[r2SCAN] WMn2B4 [Immm, No. 71]: volume per atom = 9 Å³/atom
[r2SCAN] BaMo3S3 [P63/m]: formation energy per atom = -1.1 eV atom⁻¹
[r2SCAN] VO(SO4) (vanadyl sulfate) [P2_1/c, No. 14]: density = 3.46 g/cm3, E_hull (compound itself excluded from the hull) = 24 meV per atom, cohesive energy per atom = 5.02 eV atom⁻¹; vs experimental value: VO(SO4) (α, P4/n): density = 3.36 g/cm³ (powder, X-ray density)
[r2SCAN+rVV10] Tl2PdAs4Se6S2 (012) [P-1, No. 2]: surface energy γ = 0.2 J/m²
[r2SCANh, of the electrons alone, at long wavelengths] Li3Ta3OS2F12 [P4/n, No. 85]: refractive index (RI) = 1.609, birefringence = 0.373
[r2SCAN+rVV10] TeSe2 [R-3m, No. 166]: magnetic moment = 0.0 Bohr magnetons per atom
[r2SCAN] Li2EuHfF8 [I-4, No. 82]: volume per atom = 12 Å³/atom
[r2SCAN+rVV10] PdBi [P6_3/mmc, No. 194]: volume per atom = 22 Å³/atom; vs experimental value: volume = 22.04 Å³/atom (diffraction)
[PBEsol] Mo2TcGe [P4_2/mmc, No. 131]: volume per atom = 15 Å³/atom
[r2SCAN] CrB-type tantalum monoboride (010): surface energy γ = 3.4 J/m²
[r2SCAN] AgGaGe2AsP3 [P1, No. 1]: formation energy per atom = -0.1 eV atom⁻¹
[r2SCAN] Ti3W2Zn [P4/mmm, No. 123]: magnetic moment = 0.0 Bohr magnetons per atom
[r2SCAN+U] CrVF4 [C2/m]: bulk elastic modulus = 95 GPa
[r2SCAN] NiBeSi (311) [F-43m, No. 216], spin-unpolarized: surface energy γ = 1.6 J/m²
[HSE06] ordered Sr0.5Ca0.5SnO3 [R-3, No. 148]: calculated smallest direct band-gap energy E_g,dir = 4.81 eV, density = 5.47 g/cm3, E_hull (compound itself excluded from the hull) = 30 meV per atom
[isotropic Eliashberg theory in r2SCAN] ScMgTiB6 [P6/mmm, No. 191]: T_c obtained from the isotropic Eliashberg equations with the r²SCAN functional = 0.4 K